DFT results

tetragonal LaScAl₂O₆ (I4̄2m), 1.5 GPa by MACE-MPA-0 (machine-learned potential) -> average volume per atom 10.4 Å3/atom
rhombohedral V₅C₂N₃ (R3̄m), 8 GPa by PET-OMat-S (machine-learned potential) -> average volume per atom 8.7 Å3/atom
hcp elemental magnesium by LDA -> average volume per atom 21.6 Å3/atom; vs experiment: volume 23.24 Å³/atom (diffraction)
rock-salt sodium fluoride by PBEsol -> average volume per atom 12.4 Å3/atom; vs experiment: volume 12.44 Å³/atom (303 K, diffraction)